DFT results

DFT (r2SCAN) run on rhombohedral Sr₄GeO₆ in No. 167 finished: cell volume per atom = 14.5 A^3/atom
hybrid DFT (HSE06) run on trigonal Ca₁₀(O₂)(PO₄)₆ in No. 147 finished: cell volume per atom = 12.4 A^3/atom
DFT (r2SCAN) run on monoclinic barium tin arsenide BaSnAs₂ in No. 15, no spin finished: cell volume per atom = 32.0 A^3/atom
DFT (r2SCAN) run on monoclinic Y₃SiTe₂ in No. 12 finished: cell volume per atom = 28.1 A^3/atom
r2SCAN+rVV10 run on orthorhombic Zn₃In₂GaAs₃Te₃ in No. 25 finished: cell volume per atom = 27.1 A^3/atom
DFT (PBEsol) run on orthorhombic magnesium zirconium nitride Mg₂Zr₃N₅ in No. 71 finished: cell volume per atom = 11.3 A^3/atom
DFT (r2SCAN) run on rhombohedral Ti₇Nb₃MoB₁₂C₅ in No. 160 finished: cell volume per atom = 9.3 A^3/atom
DFT (r2SCAN) run on orthorhombic BaI₂ finished: cell volume per atom = 43.2 A^3/atom [measured: volume = 42.18 Å³/atom (diffraction)]
DFT (r2SCAN) run on LaMnGe in P4/nmm finished: cell volume per atom = 22.9 A^3/atom
r2SCAN+rVV10 run on Mg8MoCd7AlSn15As32 in P-4 finished: cell volume per atom = 27.3 A^3/atom
DFT (r2SCAN) run on RbCu(SH)2 in C2 finished: cell volume per atom = 23.0 A^3/atom
r2SCAN+U run on triclinic lutetium bismuth oxide LuBi₃O₆ in No. 2 finished: cell volume per atom = 17.3 A^3/atom
DFT (r2SCAN) run on orthorhombic LuO(OH) in No. 31 finished: cell volume per atom = 10.9 A^3/atom
DFT (r2SCAN) run on orthorhombic barium beryllium oxide BaBeO₂ in No. 69 finished: cell volume per atom = 16.0 A^3/atom
DFT (r2SCAN) run on monoclinic magnesium tantalum nitride Mg₂TaN₃ in No. 12 finished: cell volume per atom = 10.4 A^3/atom
DFT (r2SCAN) run on orthorhombic Ho₂Ni₂Cu intermetallic in No. 71 finished: cell volume per atom = 17.2 A^3/atom
hybrid DFT (HSE06) run on monoclinic Lu₂MgAl₄HfO₁₂ in No. 6 finished: cell volume per atom = 9.6 A^3/atom
DFT (r2SCAN) run on orthorhombic sodium lanthanum titanium oxide NaLaTi₂O₆ in No. 63 finished: cell volume per atom = 11.6 A^3/atom
hybrid DFT (HSE06) run on orthorhombic SrCa₂ONF in No. 62 finished: cell volume per atom = 15.9 A^3/atom
DFT (r2SCAN) run on rhombohedral TlMg₆AlSn₈(BO₃)₁₆ in No. 148 finished: cell volume per atom = 9.9 A^3/atom
DFT (r2SCAN) run on U3Zr6C7N2 in P-31m finished: cell volume per atom = 13.6 A^3/atom
r2SCAN+U run on monoclinic zinc molybdenum oxide ZnMo₂O₄ in No. 12 finished: cell volume per atom = 12.9 A^3/atom
DFT (r2SCAN) run on hexagonal erbium cobalt boride ErCo₃B₂ in No. 191 finished: cell volume per atom = 10.5 A^3/atom [measured: volume = 10.94 Å³/atom (diffraction)]
r2SCAN+rVV10 run on ZnAs2O4 in P4/mnc finished: cell volume per atom = 15.3 A^3/atom [measured: ZnAs2O4 (P21/c): volume = 14.33 Å³/atom (diffraction)]
r2SCAN+rVV10 run on Sr2CaO3 in C2/m finished: cell volume per atom = 15.8 A^3/atom
DFT (r2SCAN) run on SrPrAlO4 in I4mm finished: cell volume per atom = 12.5 A^3/atom
r2SCAN+rVV10 run on RbAgUTeS2 in Cmcm finished: cell volume per atom = 30.0 A^3/atom
DFT (r2SCAN) run on tetragonal Ba₂Nb₂O₅N in No. 123 finished: cell volume per atom = 13.8 A^3/atom
DFT (r2SCAN) run on hexagonal Nb₅ZnGa₃ intermetallic in No. 193 finished: cell volume per atom = 16.4 A^3/atom
DFT (r2SCAN) run on monoclinic iron aluminum boride Fe₂AlB₂ in No. 10 finished: cell volume per atom = 8.9 A^3/atom [measured: Fe2AlB2 (Cmmm): volume = 9.28 Å³/atom (diffraction)]
DFT (r2SCAN) run on cubic lutetium magnesium oxide Lu₂MgO₄ in No. 227 finished: cell volume per atom = 13.5 A^3/atom
r2SCAN+rVV10 run on trigonal rubidium silver phosphide Rb₁₃Ag₂P₅ in No. 164 finished: cell volume per atom = 33.6 A^3/atom